DFT results

MnGeO3 ilmenite, biaxial ε_∥ = -1.5%, (0001) plane by SevenNet-0 (machine-learned potential) -> volume per atom 10.7 Å^3/atom; vs expt.: unstrained MnGeO3 (Pbca): volume 12.20 Å³/atom (diffraction)
NbTe4 in P4/mcc, +2.25% uniaxial strain along [001] by PET-OMAD-S+D3(BJ) (machine-learned potential) -> volume per atom 27.1 Å^3/atom; vs expt.: unstrained NbTe4 (P4/mcc): volume 28.88 Å³/atom (diffraction)
SiGe in P-6m2, biaxial ε_∥ = -1.5%, (10-10) plane by r²SCAN -> volume per atom 20.8 Å^3/atom
MoW2S4Se2 in P-3m1 by r²SCAN+rVV10 -> volume per atom 18.9 Å^3/atom
V2ReS6 in Cm, [010] axis strained uniaxially by +1.5% by rVV10 -> volume per atom 17.7 Å^3/atom
CaLuSeS in P4mm by HSE06 -> volume per atom 22.3 Å^3/atom
Sn2Zn3S3Se2 in R3m by PBEsol -> volume per atom 24.7 Å^3/atom
V4Mo3Co2 in P-3m1, P = 8 GPa by PBEsol -> volume per atom 12.6 Å^3/atom